{"formula": "Al3As2Sb", "sg": "P63mc, hexagonal", "case": "(10-10) face, 7.1 Å film", "xc": "DFT-HSE06", "calculated smallest direct gap [eV]": 1.648}
{"formula": "MgSn2O3", "sg": "Pmm2, orthorhombic", "xc": "HSE06+D3", "calculated smallest direct gap [eV]": 2.278}
{"formula": "TaVMo2O11", "sg": "R3m, rhombohedral", "case": "ultrathin sheet, 1 layer", "xc": "HSE03", "calculated smallest direct gap [eV]": 2.386}
{"formula": "Hf3ZrSe6Te2", "sg": "Cm", "case": "sheet, 2 layers", "xc": "HISS+SOC", "calculated smallest direct gap [eV]": 0.613}
{"formula": "WSeTe", "sg": "Pmmn, orthorhombic", "case": "ultrathin sheet, 2 layers", "xc": "DFT-HSE06", "calculated smallest direct gap [eV]": 1.504}
{"formula": "YFBr2", "sg": "P63/mmc, hexagonal", "xc": "N12", "calculated smallest direct gap [eV]": 3.819}
{"formula": "Ba2MgAsSb", "case": "(100) film, about 10 Å thick (on the ordered crystal's own axes), with Ca for the outermost Ba", "xc": "DFT-r2SCAN", "calculated smallest direct gap [eV]": 1.193}
{"formula": "Rb2CuAuCl2Br4", "sg": "I4/mmm, tetragonal", "case": "(100) face, 11.1 Å film", "xc": "HISS", "calculated smallest direct gap [eV]": 1.395}
{"formula": "arsenic(III) oxide (As2O3)", "sg": "P21, monoclinic", "case": "ultrathin sheet, 2 layers", "xc": "HSE06+D3", "calculated smallest direct gap [eV]": 5.088, "observed": "bulk As2O3 (monoclinic, P21/c): band gap = 4.0 eV"}
{"formula": "TlBr", "sg": "P63/mmc", "case": "(10-10) surface, 11.6 Å film", "xc": "sX-LDA", "calculated smallest direct gap [eV]": 2.832, "observed": "bulk TlBr (Pm-3m): smallest direct gap = 3.05 eV (optical)"}
{"formula": "silver chloride (AgCl)", "sg": "P42/mnm, tetragonal", "xc": "DFT-HSE06", "calculated smallest direct gap [eV]": 2.528, "observed": "AgCl (Fm-3m): smallest direct gap = 5.1 eV (roughly, at an unstated temperature, from the absorption edge)"}
{"formula": "LiPoO2Br", "sg": "P21/m", "xc": "r²SCAN+rVV10", "calculated smallest direct gap [eV]": 3.799}
{"formula": "ordered In0.5Ga1.5NSb", "sg": "R3m, rhombohedral", "case": "(11-20) face, 3.8 Å film", "xc": "DFT-r2SCAN", "calculated smallest direct gap [eV]": 1.659}
{"formula": "LiLa2O3H", "sg": "Immm", "case": "(010) surface, 5.6 Å film", "xc": "DFT-r2SCAN", "calculated smallest direct gap [eV]": 1.984}
{"formula": "NaSrBi", "case": "(10-10) thin film, about 7 Å thick (on the ordered crystal's own axes), with Ca for the outermost Sr", "xc": "DFT-HSE06", "calculated smallest direct gap [eV]": 0.713}
{"formula": "Sr2SnS3", "sg": "C2/c", "case": "(001) surface, 7.9 Å film", "xc": "HSEsol", "calculated smallest direct gap [eV]": 2.706}
{"formula": "germanium-III", "case": "(100) face, 8.9 Å film, hydrogen-capped", "xc": "DFT-HSE06", "calculated smallest direct gap [eV]": 1.700}
{"formula": "ordered Hg0.5Zn0.5O", "sg": "R-3m, rhombohedral", "xc": "DFT-r2SCAN", "calculated smallest direct gap [eV]": 1.108}
{"formula": "PtPS", "sg": "P213", "case": "(001) surface, 11.6 Å film", "xc": "sX-LDA", "calculated smallest direct gap [eV]": 0.434}
{"formula": "USb2O6", "sg": "C2/m, monoclinic", "case": "ultrathin sheet, 1 layer", "xc": "TASK", "calculated smallest direct gap [eV]": 2.712}
{"formula": "SnGeTe2", "sg": "Fdd2", "case": "(100) surface, 10.8 Å film", "xc": "DFT-HSE06", "calculated smallest direct gap [eV]": 0.511}
{"formula": "zirconium disulfide (ZrS2)", "sg": "P21/m, monoclinic", "case": "(100) face, 19.2 Å film", "xc": "DFT-HSE06", "calculated smallest direct gap [eV]": 2.009}
{"formula": "CsPbTlBr6", "sg": "P312", "xc": "HSEsol+SOC", "calculated smallest direct gap [eV]": 2.374}
{"formula": "K5AuCl4", "sg": "C2/m, monoclinic", "case": "(010) face, 4.4 Å film", "xc": "DFT-PBEsol", "calculated smallest direct gap [eV]": 3.706}